{"formula": "zinc-blende aluminum antimonide", "case": "at 0.5 GPa", "xc": "PBE+SOC", "computed minimum direct band gap [eV]": 1.124, "lab value": "AlSb (zincblende, F-43m) at ambient pressure: smallest direct gap 2.22 eV"}
{"formula": "w-boron nitride", "xc": "PBEsol", "computed minimum direct band gap [eV]": 8.210, "lab value": "BN (hexagonal (layered), P63/mmc): smallest direct gap 6.42 eV (film, 300 K, photocurrent excitation spectroscopy)"}
{"formula": "wurtzite cadmium selenide", "sg": "#186", "case": "at 2 GPa", "xc": "HSE06@PBE", "computed minimum direct band gap [eV]": 1.525, "lab value": "CdSe (α, P63mc) at ambient pressure: band gap 1.74 eV (298 K)"}
{"formula": "ordered Ga0.25Al0.75Sb", "sg": "#156", "xc": "HSE06@PBE", "computed minimum direct band gap [eV]": 1.067}
{"formula": "ScCl3", "sg": "Pm-3m", "xc": "PBE", "computed minimum direct band gap [eV]": 3.212}
{"formula": "cubic lithium antimonide", "xc": "GW (G0W0 from LDA)", "computed minimum direct band gap [eV]": 3.171, "lab value": "Li3Sb (Fm-3m): smallest direct gap 3.1 eV (film, optical)"}
{"formula": "ordered AlAs0.5Sb0.5", "sg": "#115", "xc": "PBE0", "computed minimum direct band gap [eV]": 1.966}
{"formula": "diamond cubic Si", "sg": "Fd-3m", "xc": "LDA", "computed minimum direct band gap [eV]": 2.536, "lab value": "smallest direct gap 3.4 eV (298 K, at Γ)"}